{"formula": "Pb4Zr3O10", "sg": "I4/mmm", "case": "on the lattice of Ba4Zr3O10", "xc": "DFT-r2SCAN", "remark": "without LO-TO splitting", "top optical phonon [cm⁻¹]": 652}
{"formula": "Zn2RuSc", "sg": "I4/mmm", "xc": "PET-OMAD-S (machine-learned potential)", "volume [Å³ per atom]": 15}
{"formula": "CsCl-type MgAu", "case": "+1.5% equibiaxial strain in (001)", "xc": "HSE12+SOC", "remark": "doubtful: the k-mesh, or the interpolation on it, may be too coarse", "volume [Å³ per atom]": 18, "observed": "unstrained MgAu (Pm-3m): volume 17.31 Å³/atom (diffraction)"}
{"formula": "IrTaSr", "sg": "P4/nmm", "xc": "DFT-r2SCAN", "lattice constant a [Å]": 4.518, "lattice constant c [Å]": 7.543, "density [g/cm³]": 9.938, "mean distance to the nearest neighbour [Å]": 2.875}
{"formula": "Rh5Ti", "sg": "Cmmm", "xc": "DFT-HSE06", "remark": "without LO-TO splitting", "top optical phonon [cm⁻¹]": 270}
{"formula": "As2Te5", "sg": "Fdd2", "xc": "PBE0-1/3", "computed smallest direct gap [eV]": 2.464}
{"formula": "BiAlCdTe", "sg": "R3m", "xc": "DFT-r2SCAN", "volume [Å³ per atom]": 34}
{"formula": "ZnRuBa2N", "sg": "P4/mmm", "xc": "DFT-HSE06", "bulk modulus [GPa]": 59}